- Ca2ZnO3 [Immm, orthorhombic]: HSE06 min. optical phonon freq. at Γ (imag. as negative) -164.0 cm-1
- boron monophosphide (BP) [P-6m2, hexagonal], -3% uniaxial strain along [1-100]: r²SCAN+rVV10 min. optical phonon freq. at Γ (imag. as negative) 38.80 cm-1
- HfCuAl2 [P4/mmm, tetragonal]: PET-OMat-S (machine-learned potential) min. optical phonon freq. at Γ (imag. as negative) 102.0 cm-1
- Si6CSn2Ge3 [C2]: PBEsol min. optical phonon freq. at Γ (imag. as negative) 67.39 cm-1
- Hf4AlPC2 [P-6m2, hexagonal]: PBEsol min. optical phonon freq. at Γ (imag. as negative) 69.91 cm-1
- cristobalite-type PNO [I212121, orthorhombic], -1.6% uniaxial strain along [100]: r2SCAN min. optical phonon freq. at Γ (imag. as negative) 234.5 cm-1, orientationally averaged electronic relative permittivity εr,∞ 3.067, long-wavelength refractive index n∞ averaged over polarisation directions 1.751
- ZrGa2-type TiAl2, -3% biaxial strain in the (100) plane, other dimensions held: HSE03 min. optical phonon freq. at Γ (imag. as negative) 235.0 cm-1
- ZrAl3-type Pd3In [I4/mmm], -1% uniaxial strain along [001]: PET-OMat-S (machine-learned potential) min. optical phonon freq. at Γ (imag. as negative) 97.30 cm-1
- Li2O [Fm-3m], +6.75% shear strain between [001] and [110]: LDA min. optical phonon freq. at Γ (imag. as negative) 423.9 cm-1, orientationally averaged electronic relative permittivity εr,∞ 2.927, long-wavelength refractive index n∞ averaged over polarisation directions 1.711; vs expt.: unstrained Li2O (Fm-3m): electronic permittivity 2.68 (infrared reflectivity), refractive index 1.64 (at 590 nm)
- CuSn2GaO4 [C2/m, monoclinic], +1% uniaxial strain along [001]: HSE06 min. optical phonon freq. at Γ (imag. as negative) 78.13 cm-1
- Cr8Al3B [P422]: PBEsol min. optical phonon freq. at Γ (imag. as negative) 68.11 cm-1
- Ti2Ni [I4/mmm, tetragonal], +1.2% biaxial strain in the (001) plane: HSE06 min. optical phonon freq. at Γ (imag. as negative) 166.5 cm-1
- Cu7Ga [Fm-3m, cubic]: GFN1-xTB (tight binding) min. optical phonon freq. at Γ (imag. as negative) 43.88 cm-1
- Rb4SeTe [P4/mmm, tetragonal]: r2SCAN min. optical phonon freq. at Γ (imag. as negative) 49.30 cm-1, Tr(κL)/3 at 300 K 1.473 W/m-K, in-plane (⊥ c) lattice thermal conductivity at 300 K 1.506 W/m-K, c-axis lattice thermal conductivity at 300 K 1.408 W/m-K, mean phonon thermal conductivity κph at 300 K, excluding phonon-isotope scattering 1.480 W/m-K
- ZnAlBiTe [R3m, rhombohedral]: PET-OMat-S (machine-learned potential) min. optical phonon freq. at Γ (imag. as negative) 42.62 cm-1, Tr(κL)/3 at 300 K 8.539 W/m-K, in-plane (⊥ c) lattice thermal conductivity at 300 K 8.267 W/m-K, c-axis lattice thermal conductivity at 300 K 9.084 W/m-K, mean phonon thermal conductivity κph at 300 K, excluding phonon-isotope scattering 8.646 W/m-K
- La2ZrTiGe2 [Immm, orthorhombic]: PET-OMat-S (machine-learned potential) min. optical phonon freq. at Γ (imag. as negative) 69.86 cm-1
- LiRh2Mg [Fm-3m, cubic]: PBEsol min. optical phonon freq. at Γ (imag. as negative) 116.9 cm-1
- AuMn2Zn [I-4m2, tetragonal]: PBEsol (remark: not the ground state) min. optical phonon freq. at Γ (imag. as negative) 132.6 cm-1
- magnesium orthovanadate (Mg3V2O8) [Cmce, orthorhombic], +1.2% uniaxial strain along [001]: r2SCAN min. optical phonon freq. at Γ (imag. as negative) 143.1 cm-1, orientationally averaged electronic relative permittivity εr,∞ 3.555, long-wavelength refractive index n∞ averaged over polarisation directions 1.885
- NaLiTa2S4 [P-3m1, trigonal], -1% biaxial strain in the (0001) plane: PET-OMAD-S (machine-learned potential) min. optical phonon freq. at Γ (imag. as negative) 43.47 cm-1
- Y2ScInN4 [P4/mmm, tetragonal]: r2SCAN min. optical phonon freq. at Γ (imag. as negative) -133.0 cm-1
- scandium orthoniobate (ScNbO4) [C2/m, monoclinic]: SevenNet-l3i5 (machine-learned potential) min. optical phonon freq. at Γ (imag. as negative) 80.12 cm-1
- ScTiNO2 [I212121]: MACE-MPA-0 (machine-learned potential) min. optical phonon freq. at Γ (imag. as negative) -168.3 cm-1
- CdI2-type hafnium(IV) sulfide, at 2 GPa: rev-vdW-DF2 min. optical phonon freq. at Γ (imag. as negative) 155.2 cm-1, Tr(κL)/3 at 300 K 13.97 W/m-K, in-plane (⊥ c) lattice thermal conductivity at 300 K 18.30 W/m-K, c-axis lattice thermal conductivity at 300 K 5.304 W/m-K, mean phonon thermal conductivity κph at 300 K, excluding phonon-isotope scattering 14.11 W/m-K
- HfPdAgSn [F-43m]: LDA min. optical phonon freq. at Γ (imag. as negative) 105.5 cm-1
- LiTiRuP [F-43m, cubic]: PET-OMat-S+D3(BJ) (machine-learned potential) min. optical phonon freq. at Γ (imag. as negative) 263.4 cm-1
- MgCuTe2 [Amm2]: PBEsol min. optical phonon freq. at Γ (imag. as negative) 64.13 cm-1, electron-phonon coupling strength λ 0.541, average distance an electron travels between collisions at 300 K 4.022 nm
- K2InScS4 [P-3m1]: PET-MAD-S 1.6 (machine-learned potential) min. optical phonon freq. at Γ (imag. as negative) 52.72 cm-1
- thorium nitride bromide (ThNBr) [P4/nmm, tetragonal], -1.5% biaxial strain in the (001) plane, other dimensions held: r2SCAN min. optical phonon freq. at Γ (imag. as negative) 78.45 cm-1
- BaCuSnSb [Cmcm]: PBEsol min. optical phonon freq. at Γ (imag. as negative) 23.98 cm-1
- PbO2 [C2/m], +3% uniaxial strain along [010], other dimensions held: PBEsol min. optical phonon freq. at Γ (imag. as negative) 71.46 cm-1
- In3GaSe3S [Cm, monoclinic], at 2 GPa: r²SCAN+D3(BJ) min. optical phonon freq. at Γ (imag. as negative) 45.23 cm-1